Simulation summary

According to DFT-LDA, Co₂Zr₂HfSc₂ in P1, no. 1 ([100] axis strained uniaxially by +2%) (remark: doubtful: the average over energy may be far from the value at the Fermi level itself, and can even change the other way) has a density of states within about 0.4 eV of the Fermi level of 1.169 states/eV per atom.
At the HSE06 hybrid DFT level, Cu₂SiSe₃ in Cc, no. 9 ((010) biaxial strain, ε = +1.5%) shows a computed band gap of 1.3 eV.
According to DFT (PBEsol), 2H delafossite copper gallium oxide ([0001] axis strained uniaxially by -1%) has a lattice constant a of 2.984 Å, a lattice constant c of 11.32 Å, a density of 6.291 g/cm³, a mean distance to the nearest neighbour of 1.871 Å, a shortest distance from O to its first shell of neighbours of 1.832 Å and a longest distance from O to its first shell of neighbours of 1.990 Å. Experiment gives unstrained CuGaO2 (R-3m) a density of 6.034 g/cm³ (X-ray).
At the r2SCAN+SOC level, In₃AgAu₃Sb₂ in C222₁, no. 20 (remark: doubtful: it includes the strain energy of another functional's geometry) shows a formation energy of -0.1 eV/atom.
According to r2SCANh, ZnPb₂CdO₄ in Imm2, no. 44 has a computed smallest direct gap of 2.461 eV.
At the PET-MAD-S 1.6+D3(BJ) (machine-learned potential) level, C7H10O5 in P21 shows a lowest optical phonon at the zone centre (negative if imaginary) of 42.46 cm⁻¹.
According to HSE06+D3, carbon dioxide (CO₂) in R3̄m, no. 166 has an elastic constant C13 of -0.01 GPa, an elastic constant C33 of 14.95 GPa, an elastic constant C44 of 2.42 GPa and a Poisson's ratio (Hill average) of 0.243. When CO2 (Pa-3) is measured, the Poisson's ratio is 0.26 (80 K).
At the HSE06 hybrid DFT level, SnRhTiLi in F4̄3m, no. 216 shows a computed band gap of 1.7 eV.
At the HSE06 hybrid DFT level, CoW₄Nb₅ in P4/mmm, no. 123 (remark: not the ground state; doubtful) shows a computed band gap of 0.0 eV.
At the vdW-DF3-opt2 level, CdO in P63mc (at 4 GPa) shows a volume of 16 Å³/atom. In experiments on CdO (Fm-3m) at ambient pressure, the volume is 12.94 Å³/atom (diffraction).
According to vdW-DF2, In₅Ni₂Zr in I4/mmm, no. 139 ((001) biaxial strain, ε = +1.5%) has a density of states within about 0.2 eV of the Fermi level of 0.474 states/eV per atom, an energy relative to the unstrained cell of 2.591 meV/atom and a mean in-plane stress, positive in tension of 1.273 GPa.
According to AM05, a sheet of AgF (-2% biaxial strain in its plane) has a work function of 6.5 eV.
According to HSE06 hybrid DFT, CrCsP₂S₇ in C2, no. 5 has a lattice constant a of 8.611 Å, a lattice constant b of 9.718 Å, a lattice constant c of 7.150 Å, a density of 2.633 g/cm³, a mean distance to the nearest neighbour of 2.211 Å and a β of the conventional cell of 96.57 °. Experiment gives it a = 8.587, b = 9.546, c = 6.75 Å (single crystal, 290 K, single-crystal X-ray diffraction, on the paper's own axes).
According to r2SCAN meta-GGA, Cu₃MoTi₄ in P4/mmm, no. 123 (ε = -2.4% along [100], all other strain components zero) has a net magnetic moment of 0.3 μB/atom.
According to DFT (PBEsol), Sn₆AgPd₂ in C2/m, no. 12 has a formation energy of -0.2 eV/atom.
According to HSE06 hybrid DFT, MnAs₂O₆ in P3̄1m, no. 162 (120° spin spiral) has a largest spin moment on one atom of 4.619 μB and an energy relative to the parallel start of -5.429 meV per Mn atom.